Computed values

Within HSE, Hf3ZrS2 (space group P-3m1) is found to have a ΔEf of -1.2 eV atom⁻¹.

Within LDA, Mo3RhAl4 (space group Cmmm, #65) is found to have a ΔEf of -0.3 eV atom⁻¹.

Within rSCAN, RbNaMgCl4 (space group I4mm, #107) is found to have a ΔEf of -2.1 eV atom⁻¹.

Within vdW-DF3-opt2, Sr3Ga4 (space group Immm, #71) is found to have a ΔEf of -0.5 eV atom⁻¹.

MoGaO4 (space group Cmmm, #65) was studied in r2SCAN+rVV10 (remark: doubtful: it includes the strain energy of another functional's geometry), where its ΔEf equals -2.1 eV atom⁻¹.

Within GGA-PBEsol, Ta2S5 (space group C2/m, #12) is found to have a ΔEf of -0.7 eV atom⁻¹.

VCl3 (space group R-3c) was studied in GGA-PBEsol, where its ΔEf equals -1.2 eV atom⁻¹. In the lab, VCl3 (R-3) shows a formation enthalpy of -580.8 kJ/mol (298 K, standard value quoted from the CRC Handbook).

CuGaSe2 (space group P3m1) was studied in HSE (remark: doubtful: it includes the strain energy of another functional's geometry), where its ΔEf equals -0.5 eV atom⁻¹. Experiment gives CuGaSe2 (I-42d) a formation enthalpy of -316.6 kJ/mol.